First-principles data

crystal	symmetry	case	theory	remark	result	measured
K2HOCl	P21/m	-	DFT-PBEsol	-	mean electronic relative permittivity 2.429; long-wavelength refractive index (mean over directions) 1.558	-
LaCu2Ga intermetallic	R-3m, no. 166	-	DFT-PBEsol	-	lowest optical phonon at the zone centre (negative if imaginary) 73.69 cm⁻¹	-
lutetium yttrium aluminum oxide Lu2YAlO6	R-3, no. 148	fixed La2YAlO6 cell	HSE06+BSE	-	refractive index at 589 nm with excitons 2.071	-
ZrPtNi4 intermetallic	F-43m, no. 216	at 7.5 gigapascals	DFT-r2SCAN	-	density of states within about 0.2 eV of the Fermi level 0.906 states/eV per atom	-
Nb2MoAl9	Fmmm	-	BLYP	doubtful: it includes the strain energy of another functional's geometry	energy of mixing from NbAl3 and MoAl3 in the I4/mmm structure -3.383 meV/atom	-
W3Li2 intermetallic	I4/mmm, no. 139	-	HISS	-	calculated band gap 0.00 eV	-
CsBiS2	R3m	-	vdW-DF2	-	volume 33.4 Å³ per atom	-
sodium silver oxide NaAgO2	C2/m, no. 12	-	PBEsol+D3	-	formation energy -0.79 eV per atom	-
La2Y2Ge2O	I4/mmm, no. 139	-	DFT-PBEsol	-	elastic constant C44 26.48 GPa; Poisson's ratio (Hill average) 0.279; longitudinal speed of sound in a polycrystal 4.690 km/s; transverse speed of sound in a polycrystal 2.596 km/s; elastic Debye temperature 300.2 K	-
sodium aluminum sulfide NaAlS2	C2, no. 5	-	DFT (LDA)	-	mean electron effective mass 0.41 electron masses	-
LaCoZnGa2 intermetallic	I-4m2, no. 119	-	DFT-PBEsol	-	lowest optical phonon at the zone centre (negative if imaginary) 61.59 cm⁻¹	-
ordered Ge2.5Si0.5C	R3m, no. 160	-	BLYP	-	volume 18.5 Å³ per atom	-
Hf3Pt3Ge2C	I-4m2	on the lattice of Ti3Pt3Ge2C	rev-vdW-DF2	-	calculated smallest direct gap 0.337 eV	-
BaB2HfO6	R-3	-	r2SCANh	-	volume 12.9 Å³ per atom	BaB2HfO6 (R3c): volume = 13.00 Å³/atom (295 K, diffraction)
GaNbO4	I-4	-	HISS	-	calculated band gap 7.36 eV	-
orthorhombic tridymite (SiO2)	C2221, no. 20	-	DFT-PBEsol	-	lowest optical phonon at the zone centre (negative if imaginary) 40.95 cm⁻¹	-
PNO	I212121, no. 24	uniaxial strain ∥ [100]: -0.8%	r2SCAN+D4	-	calculated band gap 5.75 eV	-
BaAl2Zn2 intermetallic	I4/mmm, no. 139	-	DFT-r2SCAN	-	volume 22.2 Å³ per atom	-
ordered Sn0.75Ge0.25O2	R-3, no. 148	-	DFT-PBEsol	-	volume 10.5 Å³ per atom	-
zirconium aluminum silicide Zr2AlSi2	Immm, no. 71	-	DFT-PBEsol	-	bulk modulus 141 GPa	-
ZrSe2Br2	C2/m, no. 12	-	DFT (LDA)	-	hole mass (harmonic mean over directions) 1.931 m_e	-
manganese beryllium zinc oxide MnBeZn2O4	I-42m, no. 121	fixed MgBeZn2O4 cell	SevenNet-l3i5 (machine-learned potential)	-	lowest optical phonon at the zone centre (negative if imaginary) 134.4 cm⁻¹	-
InAl3BP5	R3m, no. 160	-	DFT-PBEsol	-	calculated smallest direct gap 0.242 eV	-
In4NP2Sb	P3m1, no. 156	-	TM	-	volume 24.6 Å³ per atom	-